Calculations on tetragonal CuAl4 in No. 129 with DFT-r2SCAN yield a cell volume per atom of 15.8 Å³/atom. Calculations on monoclinic Al3AsS3 in No. 8 with r²SCAN+rVV10 yield a cell volume per atom of 22.1 Å³/atom. Calculations on Sm2BeO4 in Pna21 with DFT-PBEsol yield a cell volume per atom of 11.5 Å³/atom. Calculations on tetragonal K2Mg4SiAs2 in No. 139 with DFT-r2SCAN yield a cell volume per atom of 24.8 Å³/atom. With r²SCAN+rVV10, we obtain for monoclinic Ge5P6Se5 in No. 6 a cell volume per atom of 22.7 Å³/atom. With DFT-HSE06, we obtain for rocksalt magnesium oxide a cell volume per atom of 9.3 Å³/atom. In experiments on it, the volume is 9.35 Å³/atom (300 K, diffraction). Calculations on rhombohedral Al4GeSiAs4 in No. 160 with DFT-HSE06 yield a cell volume per atom of 22.7 Å³/atom. With DFT-r2SCAN, we obtain for hexagonal Ir3AlBi2 in No. 189 a cell volume per atom of 20.5 Å³/atom. With DFT-r2SCAN, we obtain for hexagonal RbAg3Au2 in No. 191 a cell volume per atom of 22.4 Å³/atom. With r²SCAN0, we obtain for monoclinic GeSi8As7 in No. 10 a cell volume per atom of 24.1 Å³/atom. With DFT-r2SCAN, we obtain for rhombohedral NaAg3NiPdO6 in No. 161 a cell volume per atom of 12.2 Å³/atom. With DFT-r2SCAN, we obtain for tetragonal ordered GaSb0.8P0.2 in No. 82 a cell volume per atom of 26.9 Å³/atom. With r²SCAN+U, we obtain for tetragonal gadolinium cuprate in No. 139 a cell volume per atom of 12.8 Å³/atom. In the lab, it shows a volume of 12.75 Å³/atom (diffraction). Calculations on Ga2Al5 in P-3m1 with DFT-r2SCAN yield a cell volume per atom of 16.4 Å³/atom. With DFT-r2SCAN, we obtain for tetragonal Hf2Co2SnSb in No. 115 a cell volume per atom of 18.5 Å³/atom. Calculations on orthorhombic RhSn in No. 62 with DFT-r2SCAN yield a cell volume per atom of 18.8 Å³/atom. Experimentally, RhSn (P213) has a volume of 16.90 Å³/atom (diffraction).